Simulation summary

DFT (PBEsol) predicts that platinum gallium aluminum phosphide (Pt10GaAlP2) (space group Pmmm) has a density of states within about 0.4 eV of the Fermi level of 0.208 states/eV per atom. EAM (force field) gives intermetallic WMoCuAl5 (space group P4/mmm) a shear modulus (Hill average) of 29.25 GPa, a Young's modulus (Hill average) of 79.30 GPa, an elastic constant C11 of 117.0 GPa, an elastic constant C12 of 98.31 GPa, an elastic constant C13 of 74.91 GPa and an elastic constant C33 of 103.4 GPa. PET-OMat-S (machine-learned potential) gives triphylite (lithium iron phosphate) (remark: not the ground state) a volume of 10.8 Å³ per atom. As measured, LiFePO4 (Pnma) has a volume of 10.39 Å³/atom (293 K, diffraction). EAM (force field) gives intermetallic Fe2Co3Ag3 (space group P4mm) (-0.75% [001] uniaxial strain) a volume of 13.7 Å³ per atom. PET-OMat-S (machine-learned potential) gives intermetallic Ta2ReRu (space group Fm-3m) (remark: without LO-TO splitting) a highest zone-center phonon of 180 cm⁻¹. DFT (PBEsol) gives K2CuAsCl6 (space group Fm-3m) a hole mass (harmonic mean over directions) of 0.348 m_e, a shear modulus (Hill average) of 14.97 GPa, a Young's modulus (Hill average) of 39.94 GPa, an elastic constant C11 of 60.41 GPa and an elastic constant C12 of 29.76 GPa. DFT-LDA predicts that intermetallic Fe2PtPd (space group Pmm2) (spin-unpolarized) has a density of states within about 0.4 eV of the Fermi level of 1.899 states/eV per atom. DFT-LDA gives Zr3Si3N8 (space group Pm) (remark: doubtful) an electron effective mass of 1.02 electron masses.